Computed values

[PBE] As12Ir2LaMn2 [C2/m, No. 12]: magnetic moment = 0.06 Bohr magnetons per atom
[PBE] C4Ta3Zr(010) surface [P2_1/m, No. 11], 6.4 Å thick: average nearest-neighbor distance ⟨d_NN⟩ = 2.122 Å, slab thickness d between the centres of the outermost atoms = 4.828 Å, closest atom–atom distance = 2.050 Å
[PBEsol] titanium trisulfide, neutral Ti monovacancy (V_Ti) in a sheet, 32-atom supercell (remark: doubtful): workfunction = 5.37 eV
[PBE] CrNaSe2(11-20) surface [R-3m, No. 166], 3.8 Å thick: magnetic moment = 0.75 Bohr magnetons per atom
[LDA] paraguanajuatite (bismuth selenide): theoretical VBM–CBM gap = 0.20 eV; vs expt.: band gap = 0.3 eV (quintuple-layer structure, ARPES)
[LDA] tungsten diphosphide(010) surface [Cmc2_1, No. 36], 16.7 Å thick: workfunction = 5.13 eV
[PBEsol] BiLi2NbO6 [R3, No. 146], Hf incorporated on the Bi sublattice (Hf_Bi), 1 in every 4 substituted: a = 5.330 Å, c-axis length = 14.24 Å, average distance from the dopant site to its 6 nearest neighbors = 2.076 Å, volume change per atom = -0.960 %
[PBEsol] Al2C2TiV3(11-20) surface [P3m1, No. 156], 7.3 Å thick: workfunction = 3.69 eV
[MACE-MPA-0 (machine-learned potential)] Al2As3In2Sb [R3m, No. 160], Sn incorporated on the Sb sublattice (Sn_Sb), 1 in every 4 substituted: substitutional energy = 0.56 eV
[r²SCAN] O4TiW(100) surface [I-4m2, No. 119], 7.7 Å thick (remark: doubtful): D(E) averaged from about 0.2 eV below to about 0.2 eV above E_F = 0.119 states/eV per atom
[PBEsol] MoGeSi [C2/m], (110) surface, 9.0 Å film: workfunction = 4.93 eV
[PBEsol] Si4VZr [F222, No. 22]: D(E) averaged from about 0.4 eV below to about 0.4 eV above E_F = 0.326 states/eV per atom
[LDA] Ge5N8Sn [R-3m, No. 166], C incorporated on the N sublattice (C_N) (next to 4 Ge), 1 in every 16 substituted: a = 5.867 Å, c-axis length = 14.62 Å, average distance from the dopant site to its 4 nearest neighbors = 2.032 Å, volume change per atom = 0.884 %
[PBEsol] MgTe3Zn2(11-20) surface [P3m1, No. 156], 6.5 Å thick: surface energy per unit area = 0.35 J/m2
[RPBE] rock salt titanium nitride(001) surface [Fm-3m, No. 225], 8.5 Å thick: D(E) averaged from about 0.2 eV below to about 0.2 eV above E_F = 0.530 states/eV per atom
[PBE] CGe2Si(11-20) surface [P3m1, No. 156], 7.2 Å thick: E_vac − E_CBM = 4.50 eV
[r²SCAN] HfMoN2 [P-6m2, No. 187]: a = 3.619 Å, c-axis length = 4.432 Å
[HSE06@PBE] HfS5SeSn2 [Cm, No. 8], 2D slab, 2L: IP = 6.62 eV
[PET-OMAD-S (machine-learned potential)] CHfN3Zr3 [I4mm, No. 107]: stiffness matrix element C44 = 115.9 GPa, ν_H = 0.242
[r²SCAN] AlGa3N2P2 [P3m1, No. 156], neutral N monovacancy (V_N) (next to 4 Ga), 32-atom simulation cell, with respect to the elemental phases (remark: doubtful: it includes the strain energy of another functional's geometry): defect formation enthalpy ΔH_f = 2.16 eV
[vdW-DF-C09] In2N3Y(001) surface [Immm, No. 71], 10.0 Å thick: surface energy per unit area = 2.32 J/m2
[EAM (force field)] L12 Fe3Ni(111) surface, 4.1 Å thick: surface energy per unit area = 1.40 J/m2
[MACE-MPA-0 (machine-learned potential)] CoFe5Ni4(110) surface [P2/m, No. 10], 4.3 Å thick: surface energy per unit area = 2.29 J/m2
[PBEsol] Si5C2Ge3 [Cm], (010) surface, 5.3 Å film (remark: doubtful: the cell's symmetry or starting geometry may have kept it from a lower structure): theoretical VBM–CBM gap = 0.00 eV